Simulation summary

crystal; symmetry; system; functional; remark; ionization potential (IP) [eV]; observed
trigonal lanthanum lutetium oxide LaLuO₃; P3m1, No. 156; (112̄0) surface, 7.5 Å thick layer; PBE; -; 4.17; -
rhombohedral magnesium cadmium selenide MgCd₄Se₅; R3m, No. 160; (112̄0) surface, 8.7 Å thick layer; r2SCAN+D3(BJ); -; 6.12; -
Cd2HgS2Se; P3m1; (11-20) surface, 8.5 Å film; PBE; -; 5.78; -
β-BaZn₂P₂; -; (100) surface, 7.9 Å thick layer; optB86b-vdW; -; 3.96; BaZn2P2 (I4/mmm): ionisation energy = 4.9 eV (powder, photoelectron yield spectroscopy)
copper chloride CuCl; -; (110) film, ~9 Å thick; HSE06; -; 6.41; -
chalcopyrite AgAlSe₂; -; (110) surface, 4.2 Å thick layer; HSE06@PBE; -; 6.80; -
In₂Ga₂SeS₃; -; sheet; PBE+D4; doubtful; 6.14; -
Hf₂Zr₂S₅Se₃; -; sheet; PBE; -; 5.83; -